First-principles data

crystal & space group & theory & result & expt. \\
\hline
PbFe2HfO6 & R3, no. 146 & SevenNet-l3i5 (machine-learned potential) & incompressibility 122 GPa & - \\
alpha-quartz GeO2 & P3_221, no. 154 & DFT (PBE) & Hill shear modulus 25.66 GPa; aggregate Young's modulus Y (VRH) 62.46 GPa; single-crystal elastic constant C11 57.50 GPa; single-crystal elastic constant C12 19.59 GPa; single-crystal elastic constant C13 22.95 GPa & C11 68.1 GPa (single crystal, Brillouin scattering), C12 22 GPa (single crystal, Brillouin scattering), C13 32 GPa (single crystal, Brillouin scattering); GeO2 (amorphous, vitreous): Young's modulus 45 GPa (77 K); GeO2 (tetragonal, P42/mnm): shear modulus 150 GPa (isotropic average) \\
MnLi2Sn & Fm-3m, no. 225 & DFT (PBE) & single-crystal elastic constant C11 47.11 GPa; single-crystal elastic constant C12 36.06 GPa; single-crystal elastic constant C44 53.19 GPa; ν (Hill average) 0.257 & - \\
rhombohedral graphite (C) & R-3m & GFN1-xTB (tight binding) & atomic volume 8.5 Å³ per atom & volume 8.74 Å³/atom (diffraction) \\